Computed values

r2SCAN meta-GGA gives Dy2CuAu (Fm-3m, no. 225) a D(E) averaged from about 0.2 eV below to about 0.2 eV above EF of 4.228 states/eV per atom, a mean magnitude of the group velocity on the Fermi surface of 0.869 10⁵ m/s, a spin polarisation in the vicinity of the Fermi level of -87.67 % and a largest local spin magnetic moment μ_spin of 4.648 μB.
HSE06+D3(BJ) gives HfS3 (P2_1/m, no. 11) (-4.5% [010] uniaxial strain, lateral dimensions fixed) a calculated direct gap Eg,dir of 1.575 eV. In the lab, HfS3 (monoclinic ZrSe3-type, P21/m) shows a smallest direct gap of 2.3 eV (nanostructure, UV-vis-NIR absorption).
HLE16 predicts that CdGa2Se4 (P-42m, no. 111) (cell parameters taken from CdGa2S4) has an average electronic part of the relative permittivity of 5.825, an orientationally averaged refractive index in the long-wavelength limit of 2.414 and a double refraction (ne − no) of -0.055. When unstrained CdGa2Se4 (I-4) is measured, the electronic permittivity is 6.2 (along c).
r2SCAN meta-GGA gives InGa2As3 (Pmm2, no. 25) a formation energy of -0.41 eV atom⁻¹.
DFT (PBEsol) gives La3Ga2 (I4/mmm, no. 139) a D(E) averaged from about 0.2 eV below to about 0.2 eV above EF of 1.064 states/eV per atom, a C11 of 46.05 GPa, a C12 of 48.56 GPa, a C13 of 34.56 GPa, a C33 of 41.10 GPa and a C44 of 28.07 GPa.
HISS+SOC predicts that ScCuS2 (P3m1, no. 156) has a calculated direct gap Eg,dir of 3.315 eV. Measurements on it find a smallest direct gap of 2.3 eV (optical absorption).
r2SCAN+D3(BJ) predicts that W3MoS4O4 (Pm) (-3% uniaxial strain along [100]) (remark: without LO-TO splitting) has a highest-frequency Γ mode without LO–TO splitting of 662 cm-1.
SevenNet-0+D3(BJ) (machine-learned potential) predicts that alpha-Zn2V2O7 (C2/c, no. 15) has a V/N of 13.4 Å3/atom. Experimentally, Zn2V2O7 (C2/m) has a volume of 12.71 Å³/atom (diffraction).
r2SCAN+D3(BJ) predicts that NaBrF2 (P6_3/mmc, no. 194) (remark: without LO-TO splitting) has a highest-frequency Γ mode without LO–TO splitting of 524 cm-1.
rigid-ion Morse (force field) predicts that CoZnSn2O6 (R3, no. 146) has a V/N of 11.4 Å3/atom.
GFN1-xTB (tight binding) gives zinc-blende SiGe a calculated electronic band gap of 0.34 eV. When Si0.5Ge0.5 (alloy, amorphous) is measured, the optical gap is 1.45 eV (film, hydrogenated a-Si,Ge:H, about 50 at.% Ge, glow discharge, Tauc plot).
HSE06 hybrid DFT predicts that Na2Ge2O5 (C2/m, no. 12) (cell parameters taken from Na2Ti2O5) has a calculated direct gap Eg,dir of 2.499 eV.